DFT results

When CsScGeBr6 (space group P312) is calculated with DFT (r2SCAN), the E_f is -1.66 eV per atom.
When Zr5IrGa2 (space group I4/mmm) is calculated with optB88-vdW, the electronic DOS in a window of about ±0.4 eV centered on the Fermi energy is 0.906 states/eV per atom.
When neutral molybdenum on the tungsten site in a sheet of ordered W0.5Mo0.5Se0.5Te1.5 (36 atoms/cell) is calculated with DFT (r2SCAN) (remark: doubtful), the E_vac − E_VBM is 5.20 eV.
We ran optPBE-vdW on iron-site nickel (site 4 of 4) in intermetallic NbMo3Fe8 (space group P3m1) (on 1 of 24 sublattice sites) (remark: doubtful: it includes the strain energy of another functional's geometry) and found that its ΔE_sub is 0.17 eV.
When the neutral sulfur self-interstitial in SnPbSSe (space group R3m) (32-atom cell, chemical potentials of the pure elements) is calculated with AM05 (remark: doubtful: it includes the strain energy of another functional's geometry), the formation energy E_f is 1.74 eV.
We ran DFT (r2SCAN) on intermetallic MnCo2Ni5 (space group Fmm2) and found that its electronic DOS in a window of about ±0.4 eV centered on the Fermi energy is 0.820 states/eV per atom, its spin polarization P close to the Fermi level is -64.41 % and its largest local magnetic moment (spin contribution) is 3.622 Bohr magnetons.
When the (010) face of BaSrCrO4 (barium strontium chromium oxide) (space group P2_1/m) (11.5-Å-thick slab) is calculated with r2SCAN+rVV10 (remark: doubtful: it includes the strain energy of another functional's geometry), the γ_surf is 0.72 J/m².
We ran r2SCAN+rVV10 on the neutral fluorine vacancy (next to 1 In) in Ag2InNiF8 (silver indium nickel fluoride) (space group P2/m) (24 atoms/cell) and found that its mean outward relaxation of the nearest neighbours around the defect is 0.270 Å and its displacement d_max of the most displaced host atom is 0.469 Å.
We ran DFT (r2SCAN) on intermetallic TiNb (space group I4/mmm) and found that its mean atomic volume is 17.5 Å^3/atom.
We ran DFT (r2SCAN) on cadmium-site thallium in BaCdS2 (barium cadmium sulfide) (space group Pnma) (on 1 of 8 sublattice sites) (remark: doubtful: this method may have relaxed the cell to another structure than the given one) and found that its theoretical max. energy gap near EF is 0.873 eV and its theoretical gap between the highest occupied and lowest unoccupied levels is 0.047 eV.
We ran PET-OMAD-S (machine-learned potential) on ordered Cs0.25Rb0.75SrSb (space group I4mm) and found that its Voigt–Reuss–Hill shear modulus is 6.57 GPa, its Hill Young's modulus EH is 17.33 GPa, its highest Γ-point phonon frequency of the simulation cell is 149.7 cm^-1, its alloy formation enthalpy from the P4/nmm parent compounds RbSrSb and CsSrSb is 0.699 meV/atom, its Poisson's ratio from the Hill-averaged bulk and shear moduli is 0.319 and its vL (polycrystal) is 2.553 km/s.
Experimentally, LaAsTe (Pnma) has a volume of 28.05 Å³/atom (153 K, diffraction). We ran DFT (PBEsol) on LaAsTe (space group Pnma) and found that its mean atomic volume is 27.5 Å^3/atom.